Computed values

Formula	Symmetry	System	experimental value	Method	Remark	Result
Bi6TeO12	R-3	-	-	r2SCAN	-	bulk modulus 79 GPa
LiIn₂Se₃I	Cm, No. 8	-	-	PET-OMAD-S (machine-learned potential)	-	lowest optical phonon at the zone centre (negative if imaginary) 24.69 cm⁻¹
CrMoCN	P3m1, No. 156	-	-	r2SCAN+rVV10	-	density of states within about 0.2 eV of the Fermi level 0.501 states/eV per atom; mean Fermi velocity 4.091 10⁵ m/s
hexagonal Be₃N₂	-	+3% isotropic strain within the (0001) plane	-	rMS-RPBEl	-	hole mass (harmonic mean over directions) 0.760 m_e; energy relative to the unstrained cell 19.57 meV/atom; mean in-plane stress, positive in tension 14.51 GPa
LiAg₃Cd₂Ge₂S₄Se₄	C2, No. 5	-	-	PET-MAD-S 1.6 (machine-learned potential)	-	energy of formation -0.54 eV per atom
α-NiMoO4	C2/m	+2.4% biaxial strain in the (100) plane	-	r2SCAN+rVV10	-	net moment 0.33 μB per atom
AgF2	Immm	-	AgF2 (alpha-AgF2, Pbca): band gap 2.2 eV (ceramic, spectroscopic ellipsometry)	PBEsol	-	calculated band gap 0.00 eV
Fe-Ni compound Fe₃Ni	R-3m, No. 166	-	-	vdW-DF-cx	-	density of states within about 0.2 eV of the Fermi level 0.933 states/eV per atom; mean Fermi velocity 3.075 10⁵ m/s; spin polarisation near the Fermi level -45.04 %; largest spin moment on one atom 2.526 μB
kyanite (Al₂SiO₅)	P-1, No. 2	-3.6% isotropic strain within the (100) plane	unstrained Al2SiO5 (P-1): volume 9.13 Å³/atom (diffraction)	PBEsol	-	volume 8.8 Å³ per atom
CSi₅	P3m1, No. 156	-	-	LDA	doubtful: it includes the strain energy of another functional's geometry	energy of formation 0.27 eV per atom
Ga2Al3P5	Cm	-1.5% uniaxial strain along [100]	-	PBEsol	-	volume 20.2 Å³ per atom
ZnSiN₂	P-6m2, No. 187	-	-	LDA	-	volume 11.1 Å³ per atom
zinc lead sulfide (ZnPb₃S₄)	R-3m, No. 166	-	-	PET-OMAD-S (machine-learned potential)	-	volume 22.9 Å³ per atom
Co-Pt-Pd-Ni compound Co₂Pt₂PdNi	P4mm, No. 99	-	-	AM05	-	net moment 0.94 μB per atom
COS	R3m	-	-	DSH	-	calculated smallest direct gap 8.949 eV
Hg₄Mg₃Se₂Te₅	R3m, No. 160	-	-	r2SCAN	-	density 6.044 g/cm³; mean distance to the nearest neighbour 2.738 Å; lattice constant a 4.536 Å; lattice constant c 77.31 Å; mean distance from the Mg site to its 4 nearest neighbours 2.744 Å
CBr₄N₂S₃	Pna2₁, No. 33	pressure: 3 GPa	-	r2SCAN+D3(BJ)	-	lowest optical phonon at the zone centre (negative if imaginary) 38.63 cm⁻¹
Na2SnMoN4	I-4	-	-	r2SCAN	-	mean electron mass 0.52 electron masses
Cu2Ge2PBi3	C2	-	-	PET-MAD-S 1.6 (machine-learned potential)	-	lowest optical phonon at the zone centre (negative if imaginary) 40.98 cm⁻¹
Mo-Ru compound MoRu₅	Cmmm, No. 65	-	-	revTPSS	-	volume 13.7 Å³ per atom
hafnium tin selenide (Hf₂Sn₃Se₁₀)	C2/m, No. 12	-0.75% isotropic strain within the (001) plane	-	rev-vdW-DF2	-	volume 25.6 Å³ per atom
zirconium aluminum nitride (Zr₃AlN)	Cmcm, No. 63	-	-	LDA	-	density of states within about 0.2 eV of the Fermi level 0.646 states/eV per atom
Heusler MnPd₂In	-	+1% isotropic strain within the (001) plane	-	r2SCAN	-	net moment 1.11 μB per atom
In₂GaBAs₄	I-42m, No. 121	-	-	PBEsol	-	shear modulus (Hill average) 38.27 GPa; Young's modulus (Hill average) 97.29 GPa; elastic constant C11 103.4 GPa; elastic constant C12 51.30 GPa; elastic constant C13 53.67 GPa; elastic constant C33 114.1 GPa